At the GAM level, substitutional Zn on the Ga site (site 2 of 2) in Ga3BP4 (space group #115) (1 of 12 replaced) shows a substitutional energy of 1.1 eV.
At the PBEsol+DMFT level, Fe13Ge3 (space group #221) shows a long-time d-shell moment in the paramagnet (maximum over sites) of 2.415 μB and a max. instantaneous d moment of 2.647 μB.
At the DFT-PBEsol level, Al8Ag(110) surface (space group #139) (t_film = 12.1 Å) shows a work function Φ of 4.4 eV.
According to DFT-PBEsol, a neutral S vacancy in NaAuS (space group P63/mmc) (24-atom cell) has a maximum local spin moment of 0.001 μB.
According to SevenNet-0+D3(BJ) (machine-learned potential), potassium dititanate (K2Ti2O5) (space group #12) has an average volume per atom of 16 Å³/atom.
According to DFT (LDA), a neutral Mg-site vacancy in MgLiFrTe2 (space group #119) (25-atom cell, μ_i = μ_i(pure element)) (remark: doubtful: it includes the strain energy of another functional's geometry) has a defect formation energy of 4.1 eV.
According to MACE-MPA-0 (machine-learned potential), CdZnCa2AsP (space group #6) has a compression modulus of 47 GPa.
According to hybrid DFT (HSE06), Ti substituting for In in InSbF6 (space group C2/m) (1 in 4) (remark: doubtful: it relaxed to a cell whose proportions differ from the given one's by over 8%) has a substitutional energy of -4.1 eV.
According to DFT (r2SCAN), substitutional Ga on the In site in InAu2Ca (space group #194) (1 of 8 replaced) has a near-Fermi-level density of states (DOS, window half-width ≈ 0.4 eV) of 0.369 states/eV per atom.
In the lab, AlCaSiO4F (C2/c) shows a volume of 10.76 Å³/atom (diffraction). At the PBE0 level, titanite-type AlCaSiO4F shows an average volume per atom of 11 Å³/atom.
According to DFT (r2SCAN), Zn5Hf4Ca(110) surface (space group #123) (t_film = 9.4 Å) has a surface energy per unit area of 1.5 J/m².
At the DFT-PBEsol level, substitutional Te on the Se site in silver indium selenide (AgInSe2) (space group #166) (1 of 26 replaced) shows a lattice parameter a of 3.949 Å, a length of lattice vector c of 19.42 Å, an average of the 6 shortest interatomic distances from the doping site of 2.898 Å and a relative change in mean atomic volume of 0.835 %.
According to DFT (r2SCAN), Ge7C (space group P-43m) has a formation enthalpy of 0.3 eV atom⁻¹.
According to hybrid DFT (HSE06), Au substituting for Si (next to 4 Si and 4 Zr) in ZrSi2 (space group C2/c) (1 in 20) has a near-Fermi-level density of states (DOS, window half-width ≈ 0.4 eV) of 0.195 states/eV per atom.
According to DFT (r2SCAN), neutral C in an interstitial position in Cu2TiGe (space group #123) (periodic cell with 32 atoms) has a near-Fermi-level density of states (DOS, window half-width ≈ 0.4 eV) of 0.460 states/eV per atom.
At the rVV10 level, a sheet of Zr3TaTe8 (space group R-3m) (2 layers) shows a work function Φ of 4.8 eV.